Computed values

compound, symmetry, method, volume per atom [Å³/atom], measured
Cu2CdF8, I422, DFT-r2SCAN, 12.8, -
NaHg2F8, C2/m, r²SCAN+rVV10, 14.3, -
Sc4AsP2Se, P2/m, DFT-r2SCAN, 19.6, -
Ba2InAsO, P21/m, r²SCAN+rVV10, 28.6, -
K2YPaSe4, P2/m, r²SCAN+rVV10, 29.0, -
Ba2MnZrTe5, Cmc21, r²SCAN+rVV10, 34.2, -
Mg2TiRh4Ga, P4/mmm, DFT-r2SCAN, 14.2, -
Mg2Pt9Cu, P4/mmm, DFT-r2SCAN, 14.9, -
ScMg2Rh4In, P4/mmm, DFT-r2SCAN, 15.6, -
MnHPO3, P21/c, r²SCAN+U, 11.8, volume = 11.80 Å³/atom (diffraction)
Cs3LiMn2Br9, P-3m1, r²SCAN+U+rVV10, 30.2, -
Cs2AuCl5, I4mm, r²SCAN+rVV10, 32.4, -